First-principles data

crystal & space group & observed & theory & remark & volume [Å³ per atom] \\
\hline
K3NbO2S2 & Fmm2, orthorhombic & - & hybrid DFT (HSE06) & - & 27.7 \\
Ti2RhPtCu2Al2 & P-4m2, tetragonal & - & r²SCAN+SOC & - & 14.0 \\
Hf4CoP & P4/mcc, tetragonal & - & MACE-MPA-0 (machine-learned potential) & - & 17.9 \\
rubidium nickel tribromide & P6_3/mmc, hexagonal & volume 28.40 Å³/atom (diffraction) & hybrid DFT (HSE06) & not the ground state & 30.4 \\
Ca2ZnO3 & Immm & - & rigid-ion Morse (force field) & - & 12.2 \\
Ba2OsRhO6 & R-3, rhombohedral & - & MACE-MPA-0 (machine-learned potential) & - & 13.9 \\
Sr2TiRuO6 & Fm-3m & - & r²SCAN+D3(BJ)-ATM & - & 11.9 \\
YScAl2O6 & Pmn2_1, orthorhombic & - & SevenNet-0 (machine-learned potential) & - & 10.0 \\
Ag2HgSiS4 & Pmn2_1, orthorhombic & - & DFT (r2SCAN) & - & 22.4 \\
ZnGa2Po2Te2 & C2, monoclinic & - & DFT-PBEsol & - & 30.9 \\
In2Al2AsSb3 & P1, triclinic & - & hybrid DFT (HSE06) & - & 30.3 \\
MgCd2S2Se & Cm, monoclinic & - & SevenNet-0 (machine-learned potential) & - & 26.3 \\
Cu3Co & R-3m, rhombohedral & - & DFT-PBEsol & - & 11.1 \\
BaPdAlSi2 & I-4m2, tetragonal & - & DFT (r2SCAN) & - & 20.1 \\
Fr3Cu2AgSb2 & C2/m, monoclinic & - & r²SCAN+SOC & - & 37.5 \\
SnSi8C & Cm & - & MACE-MPA-0 (machine-learned potential) & - & 19.5 \\